Simulation summary

r2SCAN meta-GGA gives tetragonal ordered SnTe0.5S0.5 [P4/mmm] a volume of 28.7 Å³/atom.
DFT (PBE) predicts that 3C-carborundum [F-43m] has a volume of 10.5 Å³/atom. As measured, SiC (F-43m) has a volume of 10.35 Å³/atom (diffraction).
r2SCAN+D3(BJ) predicts that Al2B4N5P [P3m1] (at 3 GPa) has a volume of 11.0 Å³/atom.
rev-vdW-DF2 predicts that rhombohedral InAlNBr [R3m] has a volume of 21.2 Å³/atom.
r2SCAN meta-GGA gives monoclinic yttrium hafnate (Y2Hf2O7) [C2/m] a volume of 16.2 Å³/atom.
vdW-DF predicts that trigonal cadmium metaarsenate (CdAs2O6) [P-31m] has a volume of 12.3 Å³/atom. Measurements on it find a volume of 10.91 Å³/atom (293 K, diffraction).
PET-MAD-S 1.6+D3(BJ) (machine-learned potential) gives orthorhombic AlB7N4P4 [Pmm2] a volume of 12.4 Å³/atom.
DFT (PBEsol) gives Ga3AlAs4 [I-42m] (+3% uniaxial strain along [100]) a volume of 23.3 Å³/atom.